Computed values

Formula  Space group  Theory  Mean atomic volume [Å3/atom]  experiment
Co₃NiPd₃  R3m  EAM (force field)  13  -
YLu3Ni16Cd4  P-43m  DFT-PBEsol  14  -
Ag₆Au₃Ni₂Rh  Cmmm  DFT (r2SCAN)  16  -
Pd₃Rh₃Sc₅Y  Imm2  DFT (r2SCAN)  18  -
Al₃Ge₂PdSr₃  P-62m  DFT-PBEsol  22  -
NaO  P6₃/mmc  DFT-PBEsol  12  NaO (P-62m): volume 12.40 Å³/atom (diffraction)
AuBaO₂  C2/m  TM  23  -
PbSe₅Sr₄  I4/m  SevenNet-l3i5 (machine-learned potential)  31  -
ordered Cd₀.₂₅Hg₀.₇₅Te  Amm2  MACE-MPA-0+D3(BJ) (machine-learned potential)  37  -
Ir4In3Sn3  P2/m  DFT (r2SCAN)  19  -
NaAgPbSe2  P2/c  BEEF-vdW  29  -
PdPtSe₄  C2/m  DFT (LDA)  20  -